gamma-GaSe [R3m]
functional: PET-OMAD-S+D3(BJ) (machine-learned potential)
cell volume per atom: 22.9 Å³/atom
expt.: GaSe (P63/mmc): volume = 24.13 Å³/atom (diffraction)